crystal & symmetry & case & measured & method & result \\
\hline
Zn$_3$Hg$_3$SeTe$_5$ & #156 & (0001) biaxial strain, ε = +1.5% & - & HSE06 & calculated band gap 0.56 eV \\
cubic perovskite potassium magnesium fluoride & #221 & - & volume 12.67 Å³/atom (diffraction) & PBE & volume 13.2 Å³ per atom \\
AlGaBP$_3$ & #20 & - & - & PW91 & calculated direct gap E$_g$,dir 1.403 eV \\
SnHfSrBaO$_6$ & #47 & +1.6% [010] uniaxial strain & - & PBEsol & m$_e$* 0.34 m_0 \\